scandium nitride (F-43m), at the lattice parameters of InN by BLYP → computed band gap 2.42 eV [measured: unstrained ScN (Fm-3m): band gap = 0.9 eV]
NaZnHBr2 (Pmmm), at p = 5 GPa by DFT (r2SCAN) → computed band gap 1.96 eV
Fe2Se3O9 (P6_3/m), +3% [0001] uniaxial strain by DFT-PBEsol (remark: not the ground state) → computed band gap 0.37 eV
tridymite-type aluminium phosphate (P6_3mc), (0001) biaxial strain, ε = +2.4% by HSE06@PBE → computed band gap 6.90 eV [measured: unstrained AlPO4 (phase not stated): optical gap = 8.1 eV]
BaSrNI (R3m) by HSE06@PBE → computed band gap 2.55 eV
BaTiO3 (Amm2), +1.5% biaxial strain in the (010) plane, other dimensions held by GW (G₀W₀@PBE) → computed band gap 3.75 eV [measured: BaTiO3 (P4mm): band gap = 3.1 eV (undoped, approximate)]
MnZnSe2 (P3m1) by BLYP → computed band gap 0.16 eV
wurtzite magnesium oxide (P6_3mc), at the lattice parameters of ZnO by B3LYP → computed band gap 5.84 eV [measured: unstrained MgO (Fm-3m): band gap = 7.77 eV]
Al2SeS, two-dimensional structure by hybrid DFT (HSE06) → computed band gap 2.87 eV
Zr2CN (P4/mmm), +2.25% uniaxial strain along [100] by vdW-DF-cx → computed band gap 0.00 eV
Ba3SnTi2O9 (P4/mmm) by LAK → computed band gap 2.25 eV
NaLiAsPN4 (I-4), uniaxial [001] strain of +1.5%, laterally clamped by HSE06@PBE → computed band gap 5.38 eV
silver orthovanadate (C2/c), biaxially strained by -2.25% in the (001) plane, cell otherwise fixed by hybrid DFT (HSE06) → computed band gap 1.99 eV
zinc-blende SiGe by DFT-PBE → computed band gap 0.56 eV [measured: Si0.5Ge0.5 (alloy, amorphous): optical gap = 1.43 eV (film, hydrogenated a-Si,Ge:H, about 50 at.% Ge, magnetron sputtered, Tauc plot)]
GeBiSbTe4, two-dimensional structure by DFT (LDA) → computed band gap 0.87 eV
xanthoconite silver thioarsenite, -1% [001] uniaxial strain by mBJ → computed band gap 2.31 eV [measured: unstrained Ag3AsS3 (proustite, R3c): band gap = 1.85 eV (powder, diffuse reflectance spectroscopy)]